Calculated properties

## HfZrSi2O8 (space group I-4)
MACE-MPA-0 (machine-learned potential) results
atomic volume: 10.1 A^3/atom

## LaSc2Al2 (space group P4/mbm)
DFT-PBEsol results
atomic volume: 22.3 A^3/atom

## CaFeO2Br (space group C2/m)
DFT-PBEsol results
atomic volume: 16.6 A^3/atom

## Mg2Cd6TeSSe6 (space group P1)
hybrid DFT (HSE06) results
atomic volume: 28.6 A^3/atom

## Ti₄C (space group R-3m)
DFT (r2SCAN) results
atomic volume: 15.0 A^3/atom

## BaLa2Zn3 (space group P4/mmm)
PET-OMAD-S (machine-learned potential) results
remark: doubtful: it relaxed to a cell whose proportions differ from the given one's by over 8%
atomic volume: 26.9 A^3/atom

## SrSi₂ (space group P-3m1)
DFT (LDA) results
atomic volume: 22.3 A^3/atom
lab value: SrSi2 (P4132): volume = 23.26 Å³/atom (diffraction)

## tetragonal perovskite SrCsCl₃
DFT-PBEsol results
atomic volume: 34.1 A^3/atom

## LTO CuLa₂O₄
PET-OMat-S (machine-learned potential) results
atomic volume: 13.9 A^3/atom
lab value: volume = 13.63 Å³/atom (diffraction)

## InAg₄Au (space group P3m1)
DFT (r2SCAN) results
atomic volume: 18.3 A^3/atom

## tetragonal YNbO4 (space group I41/a)
SevenNet-0 (machine-learned potential) results
atomic volume: 12.8 A^3/atom
lab value: YNbO4 (C2/c): volume = 12.36 Å³/atom (diffraction)

## Na2UI6 (space group R-3)
rVV10 results
remark: doubtful: the run may have ended in a false, metastable or unconverged electronic or spin state
atomic volume: 39.5 A^3/atom